Simulation summary

r2SCAN meta-GGA gives SmRuAsO [No. 129] a pressure shift rate of the highest-frequency vibrational mode of 3.9 cm-1/GPa, a mode Grüneisen parameter γ of the highest optical phonon of 0.87, a γ_min for phonon modes with ω ≥ 50 cm-1 of 0.6 and a K of 107 GPa.
r²SCAN+rVV10 predicts that Cd4TeSe3 [R3m] has a pressure shift rate of the highest-frequency vibrational mode of 5.1 cm-1/GPa, a mode Grüneisen parameter γ of the highest optical phonon of 1.30, a γ_min for phonon modes with ω ≥ 50 cm-1 of 0.6 and a K of 51 GPa.
r2SCAN meta-GGA gives TiSb2 [I4/mcm] a pressure shift rate of the highest-frequency vibrational mode of 6.5 cm-1/GPa, a mode Grüneisen parameter γ of the highest optical phonon of 2.21, a γ_min for phonon modes with ω ≥ 50 cm-1 of 1.23 and a K of 93 GPa. In the lab, it shows a bulk modulus of 91 GPa (CuAl2-type, resonant ultrasound spectroscopy).
r2SCAN meta-GGA gives ZrTi₂N₄ [No. 63] a pressure shift rate of the highest-frequency vibrational mode of 3.6 cm-1/GPa, a mode Grüneisen parameter γ of the highest optical phonon of 1.31, a γ_min for phonon modes with ω ≥ 50 cm-1 of 0.6 and a K of 262 GPa.
r2SCAN meta-GGA predicts that CoNi₂ [No. 71] has a pressure shift rate of the highest-frequency vibrational mode of 2.5 cm-1/GPa, a mode Grüneisen parameter γ of the highest optical phonon of 2.09, a γ_min for phonon modes with ω ≥ 50 cm-1 of 1.76 and a K of 223 GPa.
r²SCAN+rVV10 gives monoclinic diarsenic triselenide [No. 14] a pressure shift rate of the highest-frequency vibrational mode of -0.8 cm-1/GPa, a mode Grüneisen parameter γ of the highest optical phonon of -0.05, a γ_min for phonon modes with ω ≥ 50 cm-1 of -0.29 and a K of 16 GPa. In experiments on As2Se3 (amorphous), the bulk modulus is 14.038 GPa (298 K, isothermal, ultrasonic interferometry).
r2SCAN meta-GGA predicts that CuZn₂AlS₄ [No. 121] has a pressure shift rate of the highest-frequency vibrational mode of 7.1 cm-1/GPa, a mode Grüneisen parameter γ of the highest optical phonon of 1.35, a γ_min for phonon modes with ω ≥ 50 cm-1 of -0.1 and a K of 83 GPa.
r2SCAN meta-GGA gives M'-lutetium orthotantalate [No. 13] a pressure shift rate of the highest-frequency vibrational mode of 2.8 cm-1/GPa, a mode Grüneisen parameter γ of the highest optical phonon of 0.40 and a K of 114 GPa.
r²SCAN+rVV10 gives NH₄LiPO₃F (ammonium lithium monofluorophosphate) [No. 14] a pressure shift rate of the highest-frequency vibrational mode of -2.2 cm-1/GPa, a mode Grüneisen parameter γ of the highest optical phonon of -0.03 and a K of 46 GPa.
r2SCAN meta-GGA predicts that CaPdIn₂ [No. 63] has a pressure shift rate of the highest-frequency vibrational mode of 6.2 cm-1/GPa, a mode Grüneisen parameter γ of the highest optical phonon of 2.13, a γ_min for phonon modes with ω ≥ 50 cm-1 of 1.1 and a K of 66 GPa.
r2SCAN meta-GGA gives PrNi₂B₂C [No. 139] a pressure shift rate of the highest-frequency vibrational mode of 6.0 cm-1/GPa, a mode Grüneisen parameter γ of the highest optical phonon of 0.86, a γ_min for phonon modes with ω ≥ 50 cm-1 of 0.86 and a K of 180 GPa.
r2SCAN meta-GGA gives Ti8AlC4 [I4/m] a pressure shift rate of the highest-frequency vibrational mode of 5.4 cm-1/GPa, a mode Grüneisen parameter γ of the highest optical phonon of 1.22, a γ_min for phonon modes with ω ≥ 50 cm-1 of -0.5 and a K of 153 GPa.
r2SCAN meta-GGA gives HfTi3N4 [Cmmm] a pressure shift rate of the highest-frequency vibrational mode of 3.1 cm-1/GPa, a mode Grüneisen parameter γ of the highest optical phonon of 1.42, a γ_min for phonon modes with ω ≥ 50 cm-1 of 1.39 and a K of 284 GPa.
r2SCAN meta-GGA gives Hg-1223 (Hg1223) a pressure shift rate of the highest-frequency vibrational mode of 5.0 cm-1/GPa, a mode Grüneisen parameter γ of the highest optical phonon of 0.71, a γ_min for phonon modes with ω ≥ 50 cm-1 of 0.4 and a K of 92 GPa. Experimentally, Ba2Ca2Cu3HgO8 (Hg-1223, P4/mmm) has a bulk modulus of 92.6 GPa (optimally doped).
r2SCAN meta-GGA gives ZnS (zinc monosulfide) [No. 156] a pressure shift rate of the highest-frequency vibrational mode of 4.9 cm-1/GPa, a mode Grüneisen parameter γ of the highest optical phonon of 1.12, a γ_min for phonon modes with ω ≥ 50 cm-1 of -1.1 and a K of 79 GPa. In the lab, ZnS (phase not stated) shows a bulk modulus of 77 GPa.
r2SCAN meta-GGA predicts that BaMgO₂ [No. 129] has a pressure shift rate of the highest-frequency vibrational mode of 7.9 cm-1/GPa, a mode Grüneisen parameter γ of the highest optical phonon of 1.43, a γ_min for phonon modes with ω ≥ 50 cm-1 of 0.7 and a K of 99 GPa.
r2SCAN meta-GGA gives AgZn2BO4 [I-42m] a pressure shift rate of the highest-frequency vibrational mode of 6.3 cm-1/GPa, a mode Grüneisen parameter γ of the highest optical phonon of 1.16, a γ_min for phonon modes with ω ≥ 50 cm-1 of -1.6 and a K of 158 GPa.
r2SCAN meta-GGA predicts that Zr₂Ge [No. 189] has a pressure shift rate of the highest-frequency vibrational mode of 2.8 cm-1/GPa, a mode Grüneisen parameter γ of the highest optical phonon of 1.27, a γ_min for phonon modes with ω ≥ 50 cm-1 of 0.7 and a K of 127 GPa.
r2SCAN meta-GGA predicts that A15 vanadium-gallium [No. 223] (remark: In frozen waves, with the same functional and other k-points, the mode nearest to the one at 209 cm⁻¹ lies at 198, so that frequency is doubtful) has a pressure shift rate of the highest-frequency vibrational mode of 2.0 cm-1/GPa, a mode Grüneisen parameter γ of the highest optical phonon of 0.97, a γ_min for phonon modes with ω ≥ 50 cm-1 of 0.72 and a K of 136 GPa.
r2SCAN meta-GGA predicts that KLi6IrO6 [R-3m] has a pressure shift rate of the highest-frequency vibrational mode of 7.8 cm-1/GPa, a mode Grüneisen parameter γ of the highest optical phonon of 1.17, a γ_min for phonon modes with ω ≥ 50 cm-1 of -2.5 and a K of 101 GPa.
r2SCAN meta-GGA predicts that VCr₂Ga [No. 40] has a pressure shift rate of the highest-frequency vibrational mode of 2.7 cm-1/GPa, a mode Grüneisen parameter γ of the highest optical phonon of 1.05, a γ_min for phonon modes with ω ≥ 50 cm-1 of 0.51 and a K of 104 GPa.
r2SCAN meta-GGA gives Ce3AlC [Pm-3m] a pressure shift rate of the highest-frequency vibrational mode of 13.2 cm-1/GPa, a mode Grüneisen parameter γ of the highest optical phonon of 2.67, a γ_min for phonon modes with ω ≥ 50 cm-1 of -0.7 and a K of 58 GPa.
r2SCAN meta-GGA gives CuMg₂InS₄ [No. 121] a pressure shift rate of the highest-frequency vibrational mode of 10.0 cm-1/GPa, a mode Grüneisen parameter γ of the highest optical phonon of 1.84, a γ_min for phonon modes with ω ≥ 50 cm-1 of -0.6 and a K of 66 GPa.
r2SCAN meta-GGA predicts that Ti₇VN₈ [No. 225] has a pressure shift rate of the highest-frequency vibrational mode of 3.1 cm-1/GPa, a mode Grüneisen parameter γ of the highest optical phonon of 1.47, a γ_min for phonon modes with ω ≥ 50 cm-1 of 1.07 and a K of 288 GPa.